When RbAu3Te2 [P-3m1] is calculated with DFT-HSE06, the elastic constant C13 is 7.48 GPa, the elastic constant C33 is 8.62 GPa, the elastic constant C44 is 7.82 GPa, the Poisson's ratio (Hill average) is 0.319, the longitudinal speed of sound in a polycrystal is 1.361 km/s and the transverse speed of sound in a polycrystal is 0.702 km/s.

When bismuth selenide bromide [P21/m] (+3.38% shear strain between [010] and [100]) is calculated with r2SCAN+D3(BJ), the energy relative to the unstrained cell is 0.795 meV/atom and the shear stress is 0.232 GPa.

We ran DFT-r2SCAN on Mg2MnHgTe4 [P3m1] (on the lattice of Mg2CdHgTe4) and found that its net magnetic moment is 0.62 μB per atom.

We ran DFT-r2SCAN on Al3Ga2N4P [Imm2] and found that its density is 4.159 g/cm³, its mean distance to the nearest neighbour is 1.954 Å, its lattice constant a is 3.265 Å, its lattice constant b is 16.48 Å, its lattice constant c is 4.561 Å and its mean distance from Al to its 2 nearest neighbours is 1.916 Å.

When Rb3K3OS2 [Fmm2] is calculated with r2SCAN+D3(BJ)-ATM, the hole mass (harmonic mean over directions) is 0.940 m_e.

We ran DFT-r2SCAN on Ti3Ru [Immm] and found that its volume is 15.7 Å³ per atom.

When Na2TiTeO6 [R3] (-1.6% biaxial strain in the (0001) plane) is calculated with DFT-HSE06, the volume is 12.1 Å³ per atom.

Measurements on Ni2CuAl (alloy, Pm-3m) find a formation enthalpy of -155.6 kJ/mol (high-temperature direct reaction calorimetry). When Ni2CuAl [P4/mmm] is calculated with r2SCAN+rVV10, the formation energy is -0.39 eV per atom.

When wolframite-type gallium orthotantalate is calculated with MACE-MPA-0+D3(BJ) (machine-learned potential), the lowest optical phonon at the zone centre (negative if imaginary) is 110.6 cm⁻¹.

When A15 vanadium-gallium (+5.4% shear strain between [110] and [001]) is calculated with PET-MAD-S 1.6 (machine-learned potential) (remark: without LO-TO splitting), the highest zone-center phonon frequency is 258 cm⁻¹.

We ran HSE06+D3 on AlBrI2 [Cm] and found that its computed band gap is 3.36 eV.

When ordered W0.25Mo0.75Se2 [P-6m2] (+1.5% uniaxial strain along [11-20]) is calculated with vdW-DF-cx, the volume is 20.3 Å³ per atom.

When ordered Sn0.25Si0.375Ge0.375 [Cm] is calculated with PET-OMat-S (machine-learned potential), the bulk modulus is 58 GPa.

As measured, BaCu2Se2 (Pnma) has an optical gap of 1.8 eV (roughly, at room temperature, by optical transmission and diffuse reflectance, on a polycrystal). We ran DFT-r2SCAN on BaCu2Se2 [I41/amd] and found that its computed smallest direct gap is 1.780 eV.

When ordered BaScAs0.25P0.75 [I4mm] is calculated with DFT-PBEsol, the density of states within about 0.4 eV of the Fermi level is 1.050 states/eV per atom, the shear modulus (Hill average) is 13.44 GPa, the Young's modulus (Hill average) is 34.29 GPa, the highest zone-centre vibration of the computed cell is 315.2 cm⁻¹, the energy of mixing from BaScAs and BaScP in the P4/nmm structure is 1.405 meV/atom and the Poisson's ratio (Hill average) is 0.276.

We ran DFT-HSE06 on ordered AlP0.25As0.25Sb0.5 [R3m] and found that its lowest optical phonon at the zone centre (negative if imaginary) is 47.59 cm⁻¹.